Calculated properties

Th₃Si₂ in P4/mbm, (100) plane strained biaxially by -2%
functional: SevenNet-l3i5 (machine-learned potential)
remark: without LO-TO splitting
highest-frequency Γ mode without LO–TO splitting: 325 1/cm

GePb₃C₃Sn in Pmm2, ε_[100] = -0.75%, uniaxial
functional: MACE-MPA-0 (machine-learned potential)
cell volume per atom: 20.6 Å^3/atom

ordered CuIn₀.₅Ga₀.₅Te₂ in I-4
functional: PBE0
calculated smallest valence-to-conduction band gap at the same k-point: 1.741 eV
experiment: CuIn0.5Ga0.5Te2 (alloy, I-42d): band gap 1.27 eV (film, optical absorption)

β-Lu₂Si₂O₇
functional: DFT-PBEsol
elastic-constant Debye temperature T_D: 466.2 K